Calculated properties

PBEsol gives Cs2PbCl3I3 [R3m, rhombohedral] a V/N of 39.0 Å³/atom. vdW-DF-cx predicts that TiNi3Si3Ge [Pm, monoclinic] has a V/N of 13.4 Å³/atom. PBEsol predicts that Li2CaSiO4 (lithium calcium orthosilicate) [I-42m, tetragonal] (at a pressure of 10 GPa) has a V/N of 9.3 Å³/atom. Measurements on Li2CaSiO4 (I-42m) at ambient pressure find a volume of 10.33 Å³/atom (diffraction). SevenNet-l3i5 (machine-learned potential) predicts that ScTaO4 (scandium orthotantalate) [Cmc2_1, orthorhombic] (at a pressure of 5 GPa) has a V/N of 12.5 Å³/atom. PBE gives SiO2 [P6222] a V/N of 14.0 Å³/atom. When it is measured, the volume is 13.23 Å³/atom (diffraction). PET-OMAD-S (machine-learned potential) gives MgCd3O4 [P3m1] (-0.5% uniaxial strain along [0001]) a V/N of 15.1 Å³/atom. r2SCAN+D3(BJ) gives cubic boron monophosphide a V/N of 11.5 Å³/atom. In experiments on it, the volume is 11.68 Å³/atom (diffraction). PBEsol predicts that Zn5SeTe4 [Imm2] (+0.75% biaxial strain in the (001) plane) has a V/N of 26.8 Å³/atom. r2SCAN gives fluorite-type PtSn2 [Fm-3m, cubic] a V/N of 22.6 Å³/atom. Measurements on it find a volume of 22.25 Å³/atom (diffraction). PET-OMAD-S (machine-learned potential) predicts that GaBN2 [P-4m2, tetragonal] has a V/N of 8.4 Å³/atom. PBE predicts that HfTaNbZrO8 [Cmm2, orthorhombic] has a V/N of 12.5 Å³/atom. r2SCAN gives YSc3InN5 [Imm2, orthorhombic] (at a pressure of 15 GPa) a V/N of 11.6 Å³/atom. LDA gives B2 CuZr ([110] axis strained uniaxially by -0.5%) a V/N of 16.0 Å³/atom. SevenNet-l3i5 (machine-learned potential) gives Pb3Ti2O7 [I4/mmm] a V/N of 13.7 Å³/atom. SCAN predicts that BaSrHfZrO6 [P2/m] (at 2 GPa) has a V/N of 14.1 Å³/atom. r2SCAN+D4 predicts that demicheleite-(Br) (bismuth sulfide bromide) ((010) in-plane biaxial strain of -2%) has a V/N of 26.8 Å³/atom. In experiments on unstrained BiSBr (Pnma), the volume is 26.00 Å³/atom (diffraction). PBEsol predicts that Sn2ZrTiO6 [Pmm2] (-3% uniaxial strain along [010]) has a V/N of 13.5 Å³/atom. MACE-MPA-0 (machine-learned potential) gives pyrochlore lead pyrotantalate (at a pressure of 3 GPa) a V/N of 14.1 Å³/atom. r2SCAN+rVV10 gives ScGeBi3Se7 [P3m1, trigonal] a V/N of 26.9 Å³/atom. SevenNet-0 (machine-learned potential) gives W3MoO12 [Pmm2] (-1.5% uniaxial strain along [010]) a V/N of 14.4 Å³/atom. PBE predicts that BaCaNb2O6 [P4/mmm, tetragonal] has a V/N of 13.5 Å³/atom. PBE predicts that HfZrW3Ti3Si8 [Pmm2, orthorhombic] ((001) in-plane biaxial strain of +1.2%) has a V/N of 15.9 Å³/atom. PBEsol gives zinc-blende gallium(III) phosphide [F-43m, cubic] a V/N of 20.1 Å³/atom. In the lab, GaP (F-43m) shows a volume of 20.24 Å³/atom (diffraction). PET-OMat-S (machine-learned potential) gives TlPbI3 [Pm-3m] a V/N of 50.6 Å³/atom. Measurements on TlPbI3 (Cmcm) find a volume of 40.81 Å³/atom (diffraction). PET-OMat-S (machine-learned potential) predicts that Ge3Sc2Se3Te3 [C2/m, monoclinic] ([001] axis strained uniaxially by -0.8%) has a V/N of 26.2 Å³/atom. PBEsol gives half-Heusler titanium cobalt antimonide (at a pressure of 4 GPa) a V/N of 16.0 Å³/atom. r2SCAN+SOC gives HfZrTaN3 [P3m1] a V/N of 11.4 Å³/atom. SevenNet-l3i5 (machine-learned potential) predicts that Cs2Zn3ZrF12 [R-3m, rhombohedral] ((0001) in-plane biaxial strain of +3.6%) has a V/N of 18.6 Å³/atom. PBEsol gives BiAlPAs [Pmm2, orthorhombic] (at a pressure of 2 GPa) a V/N of 26.2 Å³/atom. PET-OMat-S (machine-learned potential) gives karelianite (vanadium trioxide) (remark: doubtful: it relaxed to a cell whose proportions differ from the given one's by over 8%) a V/N of 10.7 Å³/atom. As measured, it has a volume of 9.88 Å³/atom (diffraction). PET-OMat-S (machine-learned potential) predicts that NiAuIn2 [P2/m, monoclinic] has a V/N of 20.3 Å³/atom. PBE+D3 predicts that AlIn3SbAs3 [R3m, rhombohedral] has a V/N of 29.2 Å³/atom.